wurtzite zinc selenide(10-10) slab (P63mc), t_film = 3.5 Å / PBE / calculated min. direct gap: 2.227 eV [experiment: bulk ZnSe (wurtzite, P63mc): band gap = 2.8 eV (300 K, direct)]
MgHgS2 (R3m) / HSE06@PBE / calculated min. direct gap: 1.777 eV
In2AlPAs2(0 1 0) slab (Imm2), t_film = 18.7 Å / PBEsol / calculated min. direct gap: 0.896 eV
SiGe2N4(0 1 0) slab (P21/m), t_film = 6.0 Å / PBE0@PBE / calculated min. direct gap: 3.445 eV
Ge2STe(0 1 0) slab (Cm), t_film = 6.0 Å / MS2 / calculated min. direct gap: 1.099 eV
FeSi-type ruthenium monosilicide (P213) / HSE06 (remark: doubtful: the step to a band edge, which was taken from another method's bands, may not hold here) / calculated min. direct gap: 0.755 eV [experiment: band gap = 0.31 eV (activated resistivity)]
silicon nitride (Si3N4), thin (0001)-oriented layer, with a thickness of about 7 Å / HSE06@PBE / calculated min. direct gap: 3.345 eV
CuPt-ordered Ga2PAs (R3m) / HSE06@PBE / calculated min. direct gap: 1.781 eV [experiment: GaP0.5As0.5 (alloy, F-43m): smallest direct gap = 2.04 eV (polycrystal, 1e+17 carriers per cm³, 300 K, electroreflectance)]
AgGaBr4 (C2/m), sheet, 1 layer / LDA / calculated min. direct gap: 1.280 eV
GeSc2Te4 (I-4m2) / HSE06 / calculated min. direct gap: 0.732 eV
chalcopyrite copper gallium sulfide(1 1 0) slab (I-42d), t_film = 7.5 Å / PBEsol+D3 / calculated min. direct gap: 1.713 eV [experiment: bulk CuGaS2 (I-42d): band gap = 2.4 eV]
CdZnSSe (R3m) / HSE06@PBE / calculated min. direct gap: 1.526 eV [experiment: Cd0.5Zn0.5S0.5Se0.5 (wurtzite, P63mc): band gap = 2.43 eV (film, 300 K, optical transmission)]